Simulation summary

face-centered cubic Au, +1.5% uniaxial strain along [111] by optB86b-vdW (remark: doubtful: the k-mesh, or the interpolation on it, may be too coarse) → atomic volume 17.5 Å³ per atom [observed: unstrained Au (Fm-3m): volume 16.88 Å³/atom (293 K, diffraction)]
GaAl5PAs5 in P3m1, trigonal, +1.2% biaxial strain in the (0001) plane by PET-OMAD-S (machine-learned potential) → atomic volume 22.9 Å³ per atom
CBrN in Pmmn, orthorhombic, at 6 GPa by DFT (LDA) → atomic volume 15.0 Å³ per atom
perovskite CdSnO3 by SevenNet-l3i5 (machine-learned potential) → atomic volume 12.7 Å³ per atom
SrInN in P4/nmm by WC → atomic volume 20.5 Å³ per atom
LaAg5 in P6/mmm, hexagonal by DFT-HSE06 → atomic volume 21.7 Å³ per atom
Ti5Pb in Cmmm by DFT-PBEsol → atomic volume 17.7 Å³ per atom
SrZn3O4 in Pm-3m, cubic by OFR2 → atomic volume 11.9 Å³ per atom
Fr2AsCl5 in I4mm, +0.75% biaxial strain in the (001) plane by DFT-r2SCAN → atomic volume 37.2 Å³ per atom
Li3H3I2ClBr3 in Cm, monoclinic, +0.5% biaxial strain in the (001) plane by DFT-r2SCAN → atomic volume 26.1 Å³ per atom
Ag2ZnSiO4 in Pc, monoclinic, +1% uniaxial strain along [001] by DFT-r2SCAN → atomic volume 13.0 Å³ per atom [observed: unstrained Ag2ZnSiO4 (Pc): volume 12.98 Å³/atom (diffraction)]
Lu4Si3GeS4 in I-42m, tetragonal by DFT-r2SCAN → atomic volume 19.1 Å³ per atom
Hg4SnSe5 in I4/mmm, tetragonal by DFT-HSE06 → atomic volume 24.1 Å³ per atom
Ca2Ni3Au in R-3m, rhombohedral by AM05 → atomic volume 16.2 Å³ per atom
NaLiCdO2 in C2/m, monoclinic, +1.5% biaxial strain in the (001) plane by DFT-HSE06 → atomic volume 13.3 Å³ per atom
HfZrSn2Se8 in P-1 by r2SCAN+D3(BJ) → atomic volume 26.1 Å³ per atom